Calculated properties

DFT-PBEsol predicts that Ba2SrTi3O9 (space group Cmmm) (+1.6% uniaxial strain along [100]) has a theoretical E_g^dir of 1.904 eV.

GFN1-xTB (tight binding) predicts that Ge has a volume of 24.4 A^3/atom. When it is measured, the volume is 22.64 Å³/atom (298 K, diffraction).

DFT (LDA) predicts that Sb₂NAs (space group #115) has a density of electronic states g(E) within roughly 0.2 eV on either side of the Fermi level of 0.262 states/eV per atom and an average Fermi velocity of 4.521 10⁵ m/s.

SevenNet-l3i5+D3(BJ) (machine-learned potential) gives Al₄TeSe₂S (space group #156) a bulk modulus K of 32 GPa.

PET-OMat-S (machine-learned potential) predicts that Al₃N₂P (space group #156) has a bulk modulus K of 128 GPa.

MACE-MPA-0 (machine-learned potential) gives Be₃MnCoZn₃ (space group #115) (sheared by +1.5% between the [110] and [001] axes) a strain energy E_s of 0.763 meV atom⁻¹ and a shear stress of 1.478 GPa.

DFT-PBE predicts that Mg₆HgS₇ (space group #166) has an effective mass of electrons of 0.48 m_0.

DFT-PBEsol gives defect chalcopyrite ZnIn₂Te₄ (under an applied pressure of 6 GPa) (remark: doubtful) an effective mass of electrons of 0.21 m_0.

LAK predicts that Sr3HfSn2O9 (space group P4/mmm) (remark: doubtful: it includes the strain energy of another functional's geometry) has a ΔH_f of -2.95 eV atom⁻¹.

rigid-ion Morse (force field) predicts that rutile SnO₂ (input structure in space group 58, Pnnm) has a bulk modulus K of 214 GPa. As measured, it has a bulk modulus of 200 GPa (cassiterite, isothermal).

r²SCAN+rVV10 gives CrTaC₂ (space group #123) a theoretical energy band gap of 0.00 eV.

GFN1-xTB (tight binding) gives α-Si₃N₄ a volume of 11.4 A^3/atom. As measured, Si3N4 (P31c) has a volume of 10.49 Å³/atom (diffraction).

PET-OMat-S (machine-learned potential) predicts that ordered Si₀.₅Ge₀.₅ (space group #8) (uniaxial strain ∥ [100]: -1.5%) has a volume of 21.8 A^3/atom.

PBE+D3(BJ) predicts that In3GaSe4 (space group Pm) (-2.4% uniaxial strain along [100]) has a hole conductivity effective mass (directional harmonic mean) of 0.151 m_0, a strain energy E_s of 3.100 meV atom⁻¹ and a uniaxial stress (tension positive) of -1.440 GPa.

LAK predicts that Cd₂Mg₆S₇Se (space group #8) (remark: doubtful: it includes the strain energy of another functional's geometry) has a ΔH_f of -1.47 eV atom⁻¹.

DFT-PBE gives ScBiMn2O6 (space group R3) (+2.4% uniaxial strain along [0001]) a total magnetic moment per atom of 0.80 μ_B/atom.